SevenNet-l3i5 (machine-learned potential) gives BaSrRu2O6 (P4/mmm) a minimum optical phonon frequency ω$_{min}$ at the Γ point (imaginary modes negative) of 74.99 cm-1. GFN1-xTB (tight binding) gives SnSi2Ge3 (Imm2) a minimum optical phonon frequency ω$_{min}$ at the Γ point (imaginary modes negative) of 51.68 cm-1. MACE-MPA-0 (machine-learned potential) predicts that ZrCu$_{2}$Au intermetallic (No. 225) has a minimum optical phonon frequency ω$_{min}$ at the Γ point (imaginary modes negative) of 103.0 cm-1. MACE-MPA-0 (machine-learned potential) gives PbGeSi$_{2}$O$_{8}$ (No. 143) a minimum optical phonon frequency ω$_{min}$ at the Γ point (imaginary modes negative) of -87.48 cm-1. PW91 gives La$_{4}$Se$_{3}$S$_{2}$O$_{2}$ (No. 38) a minimum optical phonon frequency ω$_{min}$ at the Γ point (imaginary modes negative) of -109.7 cm-1. GFN1-xTB (tight binding) predicts that ordered In$_{0.5}$Ga$_{0.5}$N (No. 156) (at p = 6 GPa) has a minimum optical phonon frequency ω$_{min}$ at the Γ point (imaginary modes negative) of 75.04 cm-1. DFT-r2SCAN gives Pb$_{2}$ScSbO$_{6}$ (No. 225) a minimum optical phonon frequency ω$_{min}$ at the Γ point (imaginary modes negative) of -137.5 cm-1. DFT-r2SCAN predicts that Ge$_{2}$Si (No. 156) has a minimum optical phonon frequency ω$_{min}$ at the Γ point (imaginary modes negative) of 68.03 cm-1. DFT-PBEsol predicts that β-cristobalite silicon(IV) oxide (No. 227) ((111) in-plane biaxial strain of -1%) has a minimum optical phonon frequency ω$_{min}$ at the Γ point (imaginary modes negative) of -122.3 cm-1. r²SCAN+D3(BJ) predicts that 1T-HfSe2 (P-3m1) has a minimum optical phonon frequency ω$_{min}$ at the Γ point (imaginary modes negative) of 106.7 cm-1. MACE-MPA-0 (machine-learned potential) predicts that rock-salt yttrium monoselenide (No. 225) ((001) in-plane biaxial strain of -2%) has a minimum optical phonon frequency ω$_{min}$ at the Γ point (imaginary modes negative) of 164.4 cm-1. DFT-PBE gives MgZnO2 (Pmn21) a minimum optical phonon frequency ω$_{min}$ at the Γ point (imaginary modes negative) of 111.9 cm-1, an average high-frequency dielectric constant of 3.724 and a long-wavelength index of refraction (isotropic average) of 1.930. PET-OMat-S (machine-learned potential) predicts that Ni3In2PBr (R3m) has a minimum optical phonon frequency ω$_{min}$ at the Γ point (imaginary modes negative) of 79.45 cm-1. rigid-ion Morse (force field) gives rutile SnO2 (P42/mnm) (+3.6% shear strain between [001] and [100]) a minimum optical phonon frequency ω$_{min}$ at the Γ point (imaginary modes negative) of 170.1 cm-1. GFN1-xTB (tight binding) gives ordered Sn$_{0.1}$Si$_{0.4}$Ge$_{0.5}$ (No. 44) a minimum optical phonon frequency ω$_{min}$ at the Γ point (imaginary modes negative) of 45.17 cm-1. DFT-PBE gives BaSrMg4Sb4 (P-3m1) a minimum optical phonon frequency ω$_{min}$ at the Γ point (imaginary modes negative) of 42.35 cm-1. DFT-r2SCAN predicts that EuGe2-type CaSi2 (P-3m1) has a minimum optical phonon frequency ω$_{min}$ at the Γ point (imaginary modes negative) of 180.1 cm-1. PET-OMat-S (machine-learned potential) predicts that ordered AlSb$_{0.25}$P$_{0.25}$As$_{0.5}$ (No. 6) ((001) in-plane biaxial strain of -2%) has a minimum optical phonon frequency ω$_{min}$ at the Γ point (imaginary modes negative) of 48.64 cm-1. PET-OMat-S (machine-learned potential) predicts that NaSi5 (P-421m) has a minimum optical phonon frequency ω$_{min}$ at the Γ point (imaginary modes negative) of 75.38 cm-1. DFT-r2SCAN predicts that Be$_{3}$Mn intermetallic (No. 221) has a minimum optical phonon frequency ω$_{min}$ at the Γ point (imaginary modes negative) of 474.9 cm-1. DFT-PBEsol gives ordered In$_{0.25}$Ga$_{0.25}$Al$_{0.5}$Sb (No. 25) (at p = 1 GPa) a minimum optical phonon frequency ω$_{min}$ at the Γ point (imaginary modes negative) of 38.90 cm-1. GFN1-xTB (tight binding) gives ordered Si$_{0.5}$Ge$_{0.5}$ (No. 164) (keeping the SiSn lattice) a minimum optical phonon frequency ω$_{min}$ at the Γ point (imaginary modes negative) of 79.07 cm-1. r²SCAN+rVV10 gives TiS$_{2}$ (titanium disulphide) (No. 194) a minimum optical phonon frequency ω$_{min}$ at the Γ point (imaginary modes negative) of 24.92 cm-1. DFT-PBEsol gives Ba$_{2}$LaNbO$_{6}$ (barium lanthanum niobium oxide) (No. 12) a minimum optical phonon frequency ω$_{min}$ at the Γ point (imaginary modes negative) of 64.32 cm-1. DFT-PBE predicts that SnS$_{2}$ (stannic sulfide) (No. 122) ((001) in-plane biaxial strain of +1.2%) has a minimum optical phonon frequency ω$_{min}$ at the Γ point (imaginary modes negative) of 64.97 cm-1 and an average high-frequency dielectric constant of 5.155. In experiments on unstrained SnS2 (P-3m1), the electronic permittivity is 5.7 (along c). PET-OMat-S (machine-learned potential) gives ordered HgS$_{0.5}$Te$_{0.5}$ (No. 156) ((0001) in-plane biaxial strain of +1%) a minimum optical phonon frequency ω$_{min}$ at the Γ point (imaginary modes negative) of 18.33 cm-1. DFT-PBE gives pyrargyrite (silver orthothioantimonite) (No. 161) (at p = 1 GPa) a minimum optical phonon frequency ω$_{min}$ at the Γ point (imaginary modes negative) of 16.86 cm-1, an average high-frequency dielectric constant of 9.377 and a long-wavelength index of refraction (isotropic average) of 3.062. As measured, Ag3SbS3 (pyrargyrite, R3c) at ambient pressure has a refractive index of 3.1 (at 589 nm). PET-MAD-S 1.6+D3(BJ) (machine-learned potential) gives ordered Cd$_{0.6}$Hg$_{0.4}$S$_{0.6}$Se$_{0.4}$ (No. 160) ((0001) in-plane biaxial strain of -1.5%) a minimum optical phonon frequency ω$_{min}$ at the Γ point (imaginary modes negative) of 16.58 cm-1. PET-OMat-S (machine-learned potential) gives ordered In$_{0.75}$Ga$_{0.25}$Sb$_{0.25}$As$_{0.75}$ (No. 160) a minimum optical phonon frequency ω$_{min}$ at the Γ point (imaginary modes negative) of 33.59 cm-1. DFT-PBEsol gives CaCuP (calcium copper phosphide) (No. 194) (+3% [0001] uniaxial strain, lateral dimensions fixed) a minimum optical phonon frequency ω$_{min}$ at the Γ point (imaginary modes negative) of 93.79 cm-1. GFN1-xTB (tight binding) predicts that AgCuCl$_{2}$ (silver copper chloride) (No. 160) has a minimum optical phonon frequency ω$_{min}$ at the Γ point (imaginary modes negative) of 40.76 cm-1. optB86b-vdW predicts that Li$_{2}$IrCd intermetallic (No. 216) has a minimum optical phonon frequency ω$_{min}$ at the Γ point (imaginary modes negative) of 138.6 cm-1.